Relaxed structures from a DFT study of interstitial C in NbO2 (I41/a)

They can include metastable forms and reference structures, such as a clean host or a free molecule. Learned potentials proposed many of the starting structures, and made any amorphous part.

A periodic cell (CNb64O128, charge +4), relaxed in r2SCAN with forces of up to 0.14 eV/Å left:
193
Lattice="6.8629 6.8629 8.9857 -6.8629 6.8629 8.9857 0 -13.7257 5.9905" pbc="T T T"
O -0.237 -5.092 2.929
O 0.415 -1.712 2.939
Nb 1.552 1.719 2.857
O -0.367 1.696 3.036
O -1.697 -0.157 4.449
O 1.676 -3.594 4.495
O 1.731 0.347 4.469
O -1.657 -3.258 4.573
Nb -1.738 1.886 4.643
O 1.744 3.072 4.558
Nb 1.716 -1.574 4.687
Nb -1.793 -1.675 5.841
O -0.177 -12.062 5.882
O 0.179 -8.638 5.873
Nb 1.841 -5.144 5.898
O -3.297 1.689 5.913
O -0.276 -5.155 6.012
O 3.778 1.631 5.989
O -0.19 1.674 5.952
O 0.204 -1.665 6.127
Nb 1.778 1.678 6.178
Nb 1.706 -8.45 7.254
Nb -1.722 -4.992 7.333
Nb -1.773 1.595 7.318
Nb -5.199 5.311 7.329
Nb 1.769 -1.843 7.362
O 4.252 3.808 7.429
O -1.698 -7.051 7.504
O 1.681 -6.52 7.519
O 1.709 -3.789 7.526
O -1.704 -3.07 7.509
O -1.723 -0.339 7.531
O 1.706 3.263 7.46
Nb 1.379 5.282 7.527
O 1.688 -10.433 7.594
O -1.64 -10.142 7.588
O 1.81 0.193 7.61
O -1.732 3.562 7.57
Nb -1.625 5.167 8.787
Nb -1.538 -8.559 8.852
O 3.595 -5.188 8.944
O -3.059 -5.145 8.939
O -0.394 -5.149 8.932
Nb -5.115 1.672 8.881
Nb 1.594 1.737 8.891
O 0.408 -8.536 9.005
O 3.126 -1.765 8.994
O -3.578 -1.732 9.002
O 0.414 -1.688 8.99
O -3.156 1.678 8.994
O -0.32 1.715 8.957
O 3.782 1.72 8.965
O -3.75 5.138 8.958
Nb 4.957 5.1 8.985
O -6.405 5.244 9.013
O 2.959 5.273 9.042
Nb -1.517 -1.702 9.129
Nb 1.554 -5.153 9.152
O 0.331 5.152 9.214
Nb -5.139 -1.585 10.331
Nb 1.848 -8.726 10.45
O 1.71 -3.592 10.414
O -1.679 -3.251 10.423
O -1.674 -0.161 10.418
O -1.752 3.801 10.435
Nb -5.062 4.991 10.407
O -1.708 -9.921 10.473
O -1.703 -7.199 10.489
O 1.631 -6.659 10.503
O 5.112 -0.2 10.46
O 1.773 0.359 10.475
O -5.164 3.069 10.514
O 1.771 3.077 10.482
O 5.188 3.787 10.464
O -1.742 6.51 10.494
O 5.237 6.501 10.471
O -5.079 7.071 10.536
O 1.649 7.063 10.547
Nb -1.722 -5.27 10.648
O 5.19 -3.29 10.587
O -5.184 0.334 10.566
Nb 5.172 1.782 10.578
Nb -1.734 1.864 10.566
Nb 1.76 -1.582 10.667
Nb 1.768 5.002 10.732
O 0.313 -8.609 11.77
Nb -5.293 -5.174 11.831
Nb 1.831 -5.125 11.82
Nb -1.818 -1.703 11.795
Nb 5.304 -1.73 11.843
O -0.185 1.765 11.846
O 3.015 -8.391 11.948
O -3.227 1.74 11.886
O 3.686 1.79 11.917
Nb 1.853 8.619 11.853
O -3.712 -8.619 12.031
O 3.776 -5.233 11.979
O -3.263 -5.118 12.014
O -0.186 -5.085 12.045
O -3.753 -1.69 11.987
O 0.198 -1.685 12.044
O -3.757 5.121 11.987
O 0.21 5.112 12.029
O 3.341 5.146 11.968
O 3.779 8.594 11.965
O -3.253 8.662 12.001
O -0.196 8.712 11.984
O 3.297 -1.689 12.064
Nb -1.778 5.104 12.131
Nb -1.638 -8.568 12.184
Nb -5.148 1.704 12.223
Nb 1.728 1.696 12.207
Nb 5.333 5.144 12.194
Nb -1.739 -4.989 13.323
Nb 1.747 -1.886 13.332
Nb -1.696 1.605 13.302
Nb -1.716 8.637 13.281
O 1.615 -6.539 13.444
O -5.146 -3.817 13.444
Nb 5.155 1.56 13.378
Nb 1.798 5.302 13.408
O 5.102 -7.254 13.509
O -1.773 -6.976 13.522
O -5.078 -6.514 13.546
O 1.761 -3.82 13.534
O 5.126 -3.137 13.461
O -1.71 -3.03 13.48
O -1.703 -0.314 13.478
O 5.17 -0.341 13.539
O -5.166 0.173 13.506
O -1.757 6.657 13.486
O 1.698 7.228 13.464
Nb 5.127 -5.046 13.594
Nb -5.114 -1.889 13.598
O 1.78 0.162 13.565
O 1.773 3.25 13.55
O -1.728 3.606 13.582
O 1.705 9.943 13.556
O 3.612 -5.281 14.938
O -3.595 -1.703 14.934
Nb 1.583 1.704 14.867
Nb -1.527 5.17 14.854
O -0.361 8.468 14.914
O -0.37 -5.153 14.965
O -3.096 -5.073 14.981
O 3.121 -1.751 14.976
O 0.394 -1.682 14.962
O -3.099 1.702 14.963
O -0.344 1.707 14.98
O 3.728 1.705 14.974
O 0.402 5.131 15.002
O -3.588 5.172 15.01
O 3.129 5.169 15.035
Nb 1.565 -5.184 15.147
Nb -1.538 -1.71 15.085
Nb -5.032 -5.109 15.166
Nb 5.046 -1.754 15.166
Nb 1.585 8.584 15.182
Nb 5.168 -5.26 16.296
O 1.719 -3.611 16.368
O -1.7 -3.215 16.424
O -1.718 -0.174 16.376
O -1.733 3.791 16.428
O 1.703 7.023 16.439
O 1.771 0.333 16.467
O 1.794 3.054 16.464
O -1.637 6.527 16.513
Nb -1.762 8.522 16.498
C -1.169 10.615 16.52
Nb -1.74 -5.293 16.604
Nb 1.757 -1.605 16.62
Nb -1.727 1.86 16.625
O 1.659 10.104 16.558
Nb 1.767 4.999 16.668
Nb -1.744 -1.672 17.773
O -3.731 -1.68 17.933
O -0.152 1.692 17.884
O 0.192 5.046 17.918
O 0.21 -1.738 18.028
O 3.302 -1.728 17.973
O -0.316 8.455 18.001
Nb 1.852 1.707 18.147
Nb -1.808 5.119 18.128
Nb 1.781 -1.864 19.29
Nb -1.709 1.605 19.287
O -1.804 -3.083 19.507
O -1.672 -0.352 19.49
O 1.8 0.158 19.515
O 1.681 3.246 19.546
O 0.349 -1.604 20.901
Nb -1.776 -1.768 20.975
O -0.371 1.588 21.007
O 0.36 5.178 21.013

A periodic cell (CNb32O64, charge +4), relaxed in r2SCAN with forces of up to 0.15 eV/Å left:
97
Lattice="-6.8629 -6.8629 -2.9952 -6.8629 6.8629 -2.9952 0 0 -11.981" pbc="T T T"
O -12.036 0.168 -16.334
O -10.606 -1.904 -15.052
O -9.909 1.896 -15.062
O -7.04 -5.205 -15.035
O -7.121 1.756 -14.983
O -6.697 5.234 -14.897
Nb -8.713 -1.752 -14.812
Nb -8.562 1.772 -13.676
C -11.306 0.277 -13.56
O -5.195 0.314 -13.551
Nb -5.141 4.981 -13.598
O -5.079 -3.676 -13.518
Nb -5.145 -1.616 -13.453
O -12.765 0.293 -13.48
O -5.224 3.049 -13.47
O -8.538 3.779 -13.48
O -8.54 -0.172 -13.426
O -8.627 -3.256 -13.344
Nb -11.933 -1.68 -13.264
Nb -1.836 -1.674 -12.178
O -7.232 -5.089 -12.077
Nb -8.478 -1.71 -12.108
Nb -11.949 1.585 -12.058
O -3.282 1.66 -12.088
Nb -8.398 5.137 -12.107
Nb -5.192 -5.167 -11.973
O -7.235 1.771 -11.995
O -9.823 1.856 -11.961
O -6.502 -1.768 -11.863
O -6.494 5.051 -11.886
O -3.766 -1.719 -11.849
Nb -5.259 1.694 -11.826
O -10.434 -1.788 -11.744
Nb -1.743 1.686 -10.682
Nb -8.476 -5.015 -10.484
O -5.199 0.175 -10.501
O -5.018 3.198 -10.53
O -8.529 3.832 -10.467
O -5.111 -3.762 -10.427
O -8.549 -3.119 -10.436
O -8.531 -0.314 -10.443
O -1.732 -0.304 -10.438
O -11.943 0.365 -10.442
Nb -8.63 1.598 -10.423
Nb -5.121 -1.783 -10.202
Nb -5.061 1.702 -9.088
O -7.137 1.808 -9.073
O -10.634 -1.666 -8.969
O -3.1 1.648 -8.988
O -9.929 1.781 -9.019
O -7.15 -5.091 -8.924
O -6.671 -1.851 -8.946
O -6.651 5.149 -8.861
O -3.592 -1.77 -8.839
Nb -8.699 -1.719 -8.806
O -8.513 -0.141 -7.598
O -5.077 -3.813 -7.45
Nb -5.151 -1.639 -7.518
O -1.681 -0.364 -7.488
O -5.191 0.281 -7.491
O -11.945 0.367 -7.519
O -5.145 3.072 -7.458
O -8.542 3.81 -7.523
Nb -5.149 5.002 -7.54
O -8.684 -3.232 -7.383
Nb -8.502 1.847 -7.391
Nb -12.01 -1.615 -7.291
O -3.149 1.622 -6.249
O -7.214 -5.15 -6.059
Nb -1.833 -1.701 -6.068
Nb -8.451 -1.649 -6.129
O -10.019 1.701 -6.091
O -7.022 1.729 -6.056
Nb -5.302 -5.089 -5.987
O -6.499 5.244 -5.978
O -6.507 -1.77 -5.886
O -3.788 -1.775 -5.882
O -10.459 -1.61 -5.884
Nb -5.046 1.688 -5.792
Nb -8.462 5.164 -5.843
Nb -11.958 1.632 -5.742
Nb -8.521 1.591 -4.657
O -8.545 -3.053 -4.553
Nb -1.85 1.646 -4.627
O -5.114 3.295 -4.572
O -5.137 -3.843 -4.463
O -1.777 -0.314 -4.503
O -5.181 0.141 -4.468
O -8.479 3.641 -4.48
O -8.534 -0.322 -4.386
Nb -8.581 -4.965 -4.348
Nb -5.165 -1.821 -4.225
Nb -5.016 1.733 -3.149
O -3.612 -1.768 -2.997
O -6.679 -1.861 -2.926
O -3.091 1.709 -2.906
O -1.683 -0.159 -1.576

A periodic cell (CNb64O128, charge +4), relaxed in r2SCAN:
193
Lattice="6.8629 6.8629 8.9857 -6.8629 6.8629 8.9857 0 -13.7257 5.9905" pbc="T T T"
O -0.357 -5.138 2.896
O -0.32 1.688 2.937
Nb 1.616 1.702 2.913
O 0.395 -1.666 3.009
O -1.698 -0.204 4.393
O -1.603 -3.199 4.458
O 1.782 0.35 4.515
Nb -1.697 1.876 4.546
O 1.762 3.025 4.538
Nb 1.752 -1.596 4.684
Nb 1.848 -5.149 5.823
Nb -1.824 -1.689 5.828
O -3.214 1.64 5.821
O -0.193 1.668 5.876
O 3.682 1.696 5.939
O -0.147 -12.042 5.954
O 0.184 -8.584 5.988
O -0.166 -5.126 6.04
O 0.182 -1.656 6.066
Nb 1.742 1.677 6.247
Nb 1.752 -8.456 7.343
Nb -1.729 -5.124 7.27
Nb -1.725 1.703 7.284
Nb 1.744 -1.9 7.361
Nb 1.705 5.264 7.372
O -1.697 -7.07 7.546
O 1.714 -6.53 7.5
O 1.694 -3.816 7.506
O -1.74 -3.131 7.466
O -1.727 -0.274 7.513
O 1.704 3.209 7.529
O -1.812 3.643 7.534
O -1.734 -10.15 7.572
O 1.666 0.167 7.588
Nb -5.101 5.3 7.666
Nb -1.537 -8.592 8.843
Nb -1.545 -1.731 8.814
Nb -1.554 5.17 8.833
Nb 5.033 5.177 8.78
O 3.618 -5.158 8.922
O -3.071 -5.096 8.943
O -0.362 -5.087 8.93
O 3.132 -1.882 8.911
Nb -5.083 1.72 8.882
O -0.412 1.8 8.895
O 3.818 1.868 8.874
O 0.385 -8.593 9.042
O -3.124 1.664 8.961
Nb 1.602 1.685 8.982
O 3.096 5.164 9.014
Nb 1.582 -5.188 9.143
O 0.349 -1.826 9.061
O -3.581 -1.741 9.096
O 0.373 5.099 9.055
O -3.577 5.18 9.076
Nb -5.128 5.016 10.335
O 1.842 -3.666 10.431
Nb -5.158 -1.59 10.381
C 2.388 0.27 10.385
Nb 5.069 1.872 10.359
O -1.721 -9.936 10.473
O -1.67 -7.142 10.496
O 1.731 -6.721 10.46
O -1.693 -3.066 10.483
O -1.694 -0.352 10.462
O 5.154 -0.17 10.462
O -5.21 0.339 10.499
O 0.919 0.279 10.492
O -5.177 3.081 10.501
O 1.765 3.105 10.503
O -1.751 3.763 10.469
O 5.212 3.834 10.457
O -1.649 6.518 10.488
O 5.107 6.502 10.502
O 1.669 7.062 10.452
Nb -1.69 -5.222 10.581
O 5.198 -3.282 10.586
Nb -1.724 1.854 10.553
O -5.079 7.061 10.563
Nb 1.749 -8.747 10.668
Nb 1.776 -1.682 10.688
Nb 1.748 5.082 10.691
Nb 1.873 -5.178 11.824
Nb 5.266 -1.701 11.812
O -3.278 1.673 11.819
O 0.178 -8.657 11.919
Nb -5.287 -5.155 11.868
Nb -1.831 -1.679 11.886
Nb 1.782 1.579 11.886
O -3.104 8.596 11.922
O -0.281 8.607 11.928
Nb 1.814 8.594 11.868
O 3.737 8.559 11.948
O 3.268 -8.654 12.01
O -3.747 -8.574 11.963
O 3.796 -5.155 11.99
O -3.218 -5.077 11.97
O -0.159 -5.045 11.994
O -3.771 -1.726 12.032
O -0.264 1.849 11.996
O 3.877 1.852 11.959
O 0.194 5.022 11.954
O -3.764 5.144 11.974
O 3.261 5.065 12.02
Nb -1.823 -8.522 12.148
O 0.2 -1.768 12.097
Nb -1.838 5.138 12.146
Nb 5.331 5.145 12.084
O 3.293 -1.809 12.168
Nb -5.271 1.707 12.156
Nb -1.701 -4.999 13.273
Nb -1.804 1.651 13.29
O 5.173 -7.046 13.374
Nb 1.73 -1.846 13.398
O -1.725 -0.313 13.417
O -5.132 3.278 13.414
Nb 1.712 5.221 13.387
O -1.694 6.721 13.372
O 1.694 7.146 13.448
O -1.702 -6.994 13.538
O -5.045 -6.49 13.497
O 1.656 -6.532 13.499
O -5.115 -3.814 13.493
O 1.721 -3.774 13.504
O -1.728 -3.051 13.465
O 5.203 -3.078 13.488
O 5.194 -0.35 13.49
O -5.158 0.162 13.45
O 1.718 0.364 13.479
O 1.763 3.08 13.501
O 1.728 9.922 13.507
Nb 5.161 -5.006 13.609
Nb 5.198 1.568 13.576
O -1.783 3.639 13.572
Nb -1.701 8.75 13.576
Nb -5.148 -1.869 13.658
Nb -1.558 5.211 14.822
O -0.179 8.569 14.847
O 3.591 -5.177 14.886
O -3.584 -1.687 14.923
O -0.355 1.706 14.884
O 3.642 1.682 14.882
O -3.043 -5.107 15.013
O -0.366 -5.118 14.978
O 0.384 -1.623 14.979
O 3.101 -1.649 14.989
O -3.091 1.712 15.009
Nb 1.56 1.787 14.972
O 3.11 5.139 15.029
Nb 1.602 -5.124 15.136
Nb 5.034 -1.759 15.134
Nb -1.564 -1.691 15.128
O 0.382 5.119 15.052
O -3.577 5.229 15.078
Nb -5.018 -5.129 15.178
Nb 1.742 8.573 15.186
Nb 5.136 -5.289 16.265
Nb -1.643 8.455 16.313
O 1.706 -3.578 16.425
O -1.669 -0.136 16.38
O 1.77 0.371 16.432
O -1.675 3.803 16.392
O -1.643 -3.208 16.461
O 1.779 3.075 16.454
O -1.656 6.539 16.544
O 1.721 7.025 16.468
O 1.759 10.134 16.459
O -1.602 10.485 16.506
Nb -1.71 -5.276 16.561
O -5.114 -3.61 16.596
Nb -1.705 1.887 16.621
Nb 1.74 -1.586 16.678
Nb 1.759 5.058 16.698
Nb -1.839 -1.646 17.78
O -0.126 1.714 17.881
O -3.76 -1.701 18.017
O 3.292 -1.681 18.049
O 0.19 -1.648 18.042
O 0.2 5.044 17.95
O -0.286 8.594 17.987
O 0.199 12.115 18.02
Nb -1.837 5.102 18.132
Nb 1.86 1.693 18.179
Nb 1.74 -1.859 19.328
Nb -1.69 1.601 19.276
O -1.703 -3.058 19.385
O -1.72 -0.336 19.501
O 1.705 3.231 19.546
O 1.755 0.176 19.57
O 0.395 -1.72 20.983
O -0.344 1.682 20.983
O 0.352 5.134 21.027
Nb -1.541 -1.723 21.075

A periodic cell (CNb32O64, charge +4), relaxed in r2SCAN with forces of up to 0.15 eV/Å left:
97
Lattice="-6.8629 -6.8629 -2.9952 -6.8629 6.8629 -2.9952 0 0 -11.981" pbc="T T T"
O -11.893 0.18 -16.399
O -10.56 -1.808 -15.189
O -9.958 1.828 -15.093
O -7.192 1.851 -15.096
Nb -8.616 -1.73 -14.769
Nb -5.134 5.01 -13.7
O -8.552 -0.076 -13.591
O -8.56 3.879 -13.557
O -5.203 -3.627 -13.496
Nb -11.572 -1.595 -13.498
O -11.852 0.334 -13.495
O -5.303 0.374 -13.542
O -5.151 3.072 -13.463
O -8.61 -3.313 -13.366
Nb -8.58 1.861 -13.421
Nb -5.35 -1.552 -13.269
Nb -8.735 -1.671 -12.156
Nb -1.843 -1.688 -12.18
O -3.22 1.635 -12.166
O -7.205 -5.219 -12.051
Nb -5.271 -5.148 -12.111
O -7.105 1.839 -12.081
O -10.049 1.897 -12.06
O -6.406 5.172 -11.953
O -6.669 -1.728 -11.866
O -3.826 -1.69 -11.942
Nb -8.347 5.223 -11.939
Nb -12.019 1.702 -11.809
Nb -5.146 1.728 -11.787
O -10.696 -1.74 -11.742
Nb -1.717 1.64 -10.711
O -5.225 0.14 -10.561
Nb -8.574 1.643 -10.612
O -8.437 3.75 -10.557
O -5.145 -3.795 -10.546
O -8.647 -3.065 -10.538
O -1.75 -0.371 -10.53
O -8.625 -0.279 -10.484
O -12.024 0.145 -10.51
Nb -8.636 -4.973 -10.449
O -5.082 3.244 -10.429
Nb -5.172 -1.873 -10.252
O -7.079 -5.126 -9.176
O -10.717 -1.772 -9.064
Nb -5.059 1.634 -9.105
O -10.036 1.775 -9.11
O -6.344 5.256 -9.082
O -6.744 -1.76 -8.974
O -3.114 1.572 -9.039
O -7.162 1.733 -9.023
Nb -8.317 5.151 -9.013
O -3.6 -1.76 -8.943
Nb -8.752 -1.636 -8.846
Nb -8.6 -5.094 -7.746
Nb -5.175 -1.677 -7.656
Nb -8.634 2.098 -7.731
O -1.642 -0.267 -7.559
O -8.645 -0.06 -7.537
O -11.809 0.355 -7.505
O -5.108 3.002 -7.527
O -5.243 -3.668 -7.363
O -8.572 -3.158 -7.395
O -5.165 0.276 -7.434
O -7.606 3.83 -7.37
Nb -12.014 -1.596 -7.339
Nb -5.453 4.905 -7.326
Nb -8.405 -1.58 -6.164
O -7.246 -5.254 -6.065
Nb -5.301 -5.237 -6.11
O -3.663 -1.964 -6.062
O -3.278 1.715 -6.106
O -10.437 -1.71 -5.963
O -7.268 1.686 -6.033
O -9.899 1.918 -6.047
O -6.469 -1.668 -5.895
Nb -5.277 1.645 -5.839
Nb -11.922 1.689 -5.829
O -6.627 5.415 -5.845
C -3.038 -2.64 -5
O -1.768 -0.212 -4.552
O -5.191 3.253 -4.621
O -8.579 3.831 -4.572
Nb -8.546 -4.972 -4.461
O -5.324 -3.853 -4.503
O -8.489 -3.083 -4.531
O -5.085 0.144 -4.495
Nb -8.573 1.603 -4.475
Nb -5 -1.922 -4.354
O -8.557 -0.303 -4.43
Nb -1.913 -1.728 -3.238
O -7.043 -5.328 -3.106
Nb -5.046 1.747 -3.119
O -3.119 1.75 -3.064
O -6.703 5.239 -2.977
O -6.512 -1.79 -2.941
O -3.86 -1.676 -2.692
O -1.828 -0.338 -1.597

A periodic cell (CNb32O64), relaxed in r2SCAN with forces of up to 0.19 eV/Å left:
97
Lattice="-6.8629 -6.8629 -2.9952 -6.8629 6.8629 -2.9952 0 0 -11.981" pbc="T T T"
Nb -11.84 -1.823 -16.601
O -11.913 0.296 -16.552
Nb -12.113 1.585 -15.078
Nb -8.445 5.199 -15.086
O -10.661 -1.764 -14.963
O -10.039 1.669 -14.978
Nb -8.659 -1.96 -14.906
O -6.964 -4.994 -14.823
O -7.003 1.65 -14.812
Nb -8.601 -5.12 -13.61
Nb -5.114 -1.692 -13.574
Nb -8.567 1.829 -13.601
O -8.628 -0.357 -13.535
O -11.918 0.3 -13.501
O -5.09 0.261 -13.456
O -5.151 3.13 -13.462
O -8.596 3.783 -13.481
O -5.051 -3.695 -13.228
O -8.637 -3.151 -13.195
O -7.214 1.532 -12.064
O -6.413 5.329 -12.085
O -10.649 -1.704 -12.037
O -6.599 -1.726 -12.01
O -3.586 -1.663 -12.003
Nb -8.652 -1.56 -11.972
O -9.922 1.577 -12.047
O -3.283 1.703 -12.02
O -7.187 -5.188 -11.925
Nb -5.287 1.664 -11.856
Nb -11.877 1.676 -11.841
Nb -5.055 -1.889 -10.719
C -7.996 3.743 -10.716
O -11.983 0.128 -10.57
O -9.462 3.709 -10.649
O -5.09 -3.819 -10.492
O -8.533 -0.312 -10.457
O -1.649 -0.263 -10.473
O -5.174 0.155 -10.51
O -5.092 3.228 -10.484
O -8.589 -3.076 -10.448
Nb -5.415 5.204 -10.439
Nb -8.581 -5.028 -10.311
Nb -8.585 1.783 -10.307
O -6.437 -1.737 -9.223
Nb -5.032 1.658 -9.159
O -7.031 -5.216 -9.062
O -3.88 -1.582 -9.09
Nb -8.741 4.931 -9.052
O -10.421 -1.693 -8.943
Nb -1.857 -1.619 -8.906
O -3.082 1.634 -8.907
O -10.171 1.683 -8.915
O -7.001 1.662 -8.908
O -6.501 5.15 -8.905
Nb -8.362 -1.683 -8.773
Nb -8.577 1.865 -7.678
Nb -11.953 -1.55 -7.599
O -5.206 -3.612 -7.523
O -8.504 -3.307 -7.53
Nb -5.429 -1.586 -7.489
O -5.109 3.064 -7.517
O -1.732 -0.3 -7.402
O -8.604 -0.091 -7.439
O -5.169 0.318 -7.418
O -12.005 0.391 -7.405
O -8.534 3.83 -7.361
Nb -5.011 4.978 -7.331
Nb -5.255 -5.187 -6.223
Nb -8.389 -1.7 -6.234
O -6.541 5.177 -6.093
O -10.496 -1.67 -6.028
O -3.241 1.71 -6.013
O -7.187 1.753 -6.033
O -7.208 -5.175 -5.918
O -3.868 -1.709 -5.933
O -9.895 1.835 -5.882
O -6.477 -1.725 -5.773
Nb -5.243 1.731 -5.785
Nb -8.477 5.179 -5.74
O -5.147 -3.802 -4.636
O -8.656 -3.04 -4.641
O -1.688 -0.393 -4.563
O -5.172 0.159 -4.476
Nb -1.7 1.537 -4.542
O -8.547 -0.397 -4.41
Nb -8.476 1.533 -4.371
O -5.135 3.302 -4.375
O -8.41 3.623 -4.396
Nb -5.096 -1.851 -4.26
Nb -8.543 -4.973 -4.243
Nb -5.012 1.692 -3.127
Nb -4.977 -4.959 -2.99
O -6.693 -1.855 -2.955
O -3.544 -1.695 -3
O -3.055 1.682 -2.908
O -6.464 5.212 -2.907
O -1.594 -0.124 -1.437

A periodic cell (CNb32O64), relaxed in r2SCAN with forces of up to 0.18 eV/Å left:
97
Lattice="-6.8629 -6.8629 -2.9952 -6.8629 6.8629 -2.9952 0 0 -11.981" pbc="T T T"
O -12.016 0.14 -16.491
O -10.644 -1.678 -14.991
O -10.175 1.707 -15.003
O -7.062 1.758 -14.933
Nb -8.728 -1.626 -14.83
Nb -8.642 1.913 -13.7
O -8.479 -3.217 -13.571
Nb -5.192 -1.592 -13.619
Nb -5.155 4.975 -13.631
O -11.994 0.326 -13.504
O -5.079 3.051 -13.478
O -8.719 3.834 -13.473
O -5.211 -3.591 -13.407
O -8.519 -0.117 -13.413
O -5.184 0.36 -13.433
Nb -12.045 -1.61 -13.295
Nb -5.323 -5.203 -12.185
Nb -8.449 -1.704 -12.168
Nb -1.884 -1.729 -12.165
O -7.261 2.049 -12.188
O -10.461 -1.765 -11.972
O -3.815 -1.767 -11.967
O -6.518 5.191 -12.027
O -7.253 -5.16 -11.863
O -6.498 -1.689 -11.883
O -9.841 1.643 -11.907
O -3.184 1.758 -11.923
Nb -11.778 1.623 -11.807
Nb -5.246 1.72 -11.845
Nb -8.45 5.135 -11.818
O -1.668 -0.326 -10.592
O -5.179 3.297 -10.616
O -5.086 -3.905 -10.475
O -8.574 -3.071 -10.543
O -8.704 -0.418 -10.476
O -4.954 0.102 -10.505
Nb -8.108 1.48 -10.517
Nb -1.637 1.595 -10.526
O -8.537 3.612 -10.476
O -11.892 0.15 -10.364
Nb -8.601 -5.004 -10.276
Nb -5.157 -2.027 -10.302
C -6.226 0.607 -10.264
O -9.87 1.672 -9.061
Nb -5.07 1.822 -9.084
O -7.003 -5.16 -8.985
O -3.614 -1.683 -9.047
O -3.049 1.763 -9.032
O -10.662 -1.818 -8.919
O -6.672 -1.849 -8.944
Nb -8.744 -1.747 -8.884
O -6.718 5.167 -8.88
O -7.275 2.134 -8.753
Nb -5.116 -1.587 -7.623
O -8.532 -0.171 -7.561
O -1.747 -0.164 -7.555
O -5.17 0.369 -7.55
Nb -5.132 5.013 -7.649
O -5.006 -3.648 -7.491
O -11.948 0.349 -7.512
Nb -8.77 1.935 -7.53
O -8.599 -3.249 -7.365
O -5.15 3.087 -7.394
O -8.76 3.878 -7.424
Nb -12.031 -1.583 -7.306
Nb -8.426 -1.662 -6.176
Nb -1.857 -1.687 -6.175
Nb -5.257 -5.149 -6.133
O -7.281 1.695 -6.051
O -7.166 -5.132 -5.989
O -6.484 -1.76 -5.987
O -10.474 -1.72 -5.971
O -3.798 -1.674 -5.966
O -10.013 1.722 -5.971
O -3.298 1.69 -5.994
O -6.497 5.191 -6.008
Nb -8.422 5.213 -5.859
Nb -5.332 1.703 -5.828
Nb -1.716 1.627 -4.663
O -8.6 -0.306 -4.56
O -8.581 3.622 -4.64
O -5.009 -3.795 -4.544
O -8.591 -3.035 -4.522
O -1.749 -0.31 -4.467
O -5.19 0.159 -4.54
O -5.215 3.242 -4.535
Nb -8.655 -4.954 -4.366
Nb -5.13 -1.862 -4.308
Nb -8.6 1.629 -4.343
O -7.077 -5.104 -3.193
Nb -5.051 1.699 -3.168
O -6.701 -1.682 -3.081
O -3.643 -1.622 -2.96
O -3.114 1.69 -2.966
O -6.719 5.042 -2.941
Nb -5.164 -5.14 -2.818
O -1.723 -0.146 -1.495

A periodic cell (CNb32O64), relaxed in r2SCAN with forces of up to 0.15 eV/Å left:
97
Lattice="-6.8629 -6.8629 -2.9952 -6.8629 6.8629 -2.9952 0 0 -11.981" pbc="T T T"
O -12.004 0.173 -16.526
O -10.646 -1.678 -15.003
O -10.15 1.789 -15.006
O -7.068 1.755 -15.043
Nb -8.722 -1.685 -14.815
Nb -8.596 1.774 -13.737
Nb -5.174 -1.584 -13.603
O -5.178 3.04 -13.555
Nb -5.178 4.971 -13.575
O -11.967 0.337 -13.539
O -5.232 0.354 -13.462
O -8.627 3.747 -13.509
O -5.254 -3.604 -13.429
O -8.654 -3.214 -13.443
O -8.586 -0.16 -13.385
Nb -12.019 -1.597 -13.287
Nb -5.335 -5.174 -12.167
Nb -8.449 -1.713 -12.121
O -7.236 1.796 -12.052
O -3.296 1.805 -12.138
O -7.265 -5.103 -11.981
O -3.85 -1.794 -11.991
O -9.954 1.754 -12.045
Nb -8.488 5.143 -12.035
O -10.456 -1.709 -11.89
O -6.514 -1.714 -11.915
Nb -1.801 -1.549 -11.893
O -6.481 5.046 -11.896
Nb -11.889 1.651 -11.825
Nb -5.273 1.714 -11.82
Nb -1.746 1.655 -10.718
O -5.076 3.272 -10.566
O -5.2 -3.83 -10.472
O -8.564 -3.076 -10.463
O -0.895 -0.289 -10.481
O -5.157 0.18 -10.472
Nb -8.604 -4.991 -10.379
Nb -5.084 -1.899 -10.355
O -8.588 -0.312 -10.434
O -12.028 0.15 -10.389
Nb -8.572 1.598 -10.431
O -8.634 3.701 -10.44
C -2.359 -0.249 -10.314
O -6.663 -1.717 -9.159
Nb -5.025 1.761 -9.156
O -7.061 -5.278 -9.067
O -10.594 -1.737 -9.002
O -10.124 1.788 -9.034
O -7.065 1.867 -8.998
O -3.126 1.881 -8.932
O -6.718 5.16 -8.939
O -3.771 -1.852 -8.834
Nb -8.642 -1.734 -8.791
Nb -8.612 1.802 -7.722
O -5.256 0.338 -7.567
Nb -5.144 5 -7.632
O -5.328 -3.64 -7.544
Nb -5.349 -1.586 -7.524
O -1.742 -0.244 -7.514
O -11.955 0.342 -7.51
O -8.619 3.847 -7.515
O -8.588 -3.324 -7.397
O -8.584 -0.129 -7.447
O -5.178 3.08 -7.43
Nb -11.924 -1.581 -7.313
Nb -5.306 -5.145 -6.155
Nb -8.475 -1.72 -6.157
Nb -1.908 -1.678 -6.186
O -3.279 1.606 -6.088
O -9.966 1.835 -6.068
O -7.257 1.803 -6.055
O -7.248 -5.242 -6.015
O -3.836 -1.704 -5.998
O -10.463 -1.762 -5.864
Nb -8.416 5.072 -5.947
O -6.492 5.146 -5.919
O -6.525 -1.744 -5.85
Nb -11.925 1.748 -5.84
Nb -5.307 1.71 -5.842
Nb -1.739 1.597 -4.701
O -5.124 -3.773 -4.565
O -5.189 0.146 -4.578
O -8.583 -3.093 -4.488
O -1.752 -0.397 -4.496
O -8.607 -0.284 -4.527
O -5.054 3.226 -4.54
O -8.631 3.777 -4.513
Nb -8.596 -5.025 -4.413
Nb -8.627 1.629 -4.433
Nb -5.144 -1.861 -4.263
O -7.033 -5.096 -3.156
Nb -5.025 1.67 -3.175
O -6.627 5.015 -3.067
O -6.722 -1.703 -3.04
O -3.094 1.602 -3.013
O -3.612 -1.66 -2.927
O -1.702 -0.324 -1.553
